Computed values

[DFT-r2SCAN] Ti₃Cr₂Ge₃ [P6₃/mcm, No. 193]: atomic volume = 15.1 Å^3/atom
[r2SCAN+rVV10] Ca₂InBiAs [P2₁/m, No. 11]: atomic volume = 28.1 Å^3/atom
[r2SCAN+U] NaCuAsO₄ [P2₁/c, No. 14]: atomic volume = 12.0 Å^3/atom; vs observed: volume 12.06 Å³/atom (293 K, diffraction)
[DFT-r2SCAN] Sc₄Ni₂PdZn [R-3m, No. 166]: atomic volume = 16.9 Å^3/atom
[DFT-r2SCAN] MgPd₆Ag₂ [P4₂/mnm, No. 136]: atomic volume = 15.5 Å^3/atom
[DFT-r2SCAN] Fe₂PtCu [Pmmn, No. 59]: atomic volume = 12.8 Å^3/atom
[DFT-r2SCAN] La₃YPt₄ [P-1, No. 2]: atomic volume = 24.5 Å^3/atom
[DFT-r2SCAN] BeAt₂O₆ [P2₁, No. 4]: atomic volume = 13.7 Å^3/atom
[DFT-r2SCAN] TaV₃Mo₆ [P-1, No. 2]: atomic volume = 15.1 Å^3/atom
[DFT-r2SCAN] Ca5PdO6 [C2/m]: atomic volume = 13.3 Å^3/atom
[DFT-r2SCAN] Na4Al3Si9O24Cl [P1]: atomic volume = 13.3 Å^3/atom
[DFT-r2SCAN] Ti2PtIn [P4/mmm]: atomic volume = 17.1 Å^3/atom
[DFT-r2SCAN] WPt₉In₂ [P4/mmm, No. 123]: atomic volume = 15.9 Å^3/atom
[DFT-r2SCAN] Ca₅Au₆ [Immm, No. 71]: atomic volume = 25.6 Å^3/atom
[DFT-r2SCAN] CaMgAg [Cmcm, No. 63]: atomic volume = 24.9 Å^3/atom
[DFT-r2SCAN] ZrCuSi [I4/mmm, No. 139]: atomic volume = 15.6 Å^3/atom
[DFT-r2SCAN] SrCaSi [P4/nmm, No. 129]: atomic volume = 31.3 Å^3/atom; vs observed: SrCaSi (Pnma): volume 30.63 Å³/atom (diffraction)
[DFT-r2SCAN] Y₂PSe [R-3m, No. 166]: atomic volume = 23.4 Å^3/atom
[DFT-r2SCAN] TiCoNiAl [F-43m]: atomic volume = 12.6 Å^3/atom
[r2SCAN+U] InTiVF₆ [C2/c, No. 15]: atomic volume = 17.0 Å^3/atom
[r2SCAN+rVV10] Rb2AuBr2Cl2 [P-1]: atomic volume = 32.8 Å^3/atom
[r2SCAN+U] Ac2U2O7 [Fd-3m]: atomic volume = 17.0 Å^3/atom
[DFT-r2SCAN] CaMgPuN3 [P21/m]: atomic volume = 13.3 Å^3/atom
[DFT-r2SCAN] Ca2Mn2Ge2N [C2/m]: atomic volume = 17.7 Å^3/atom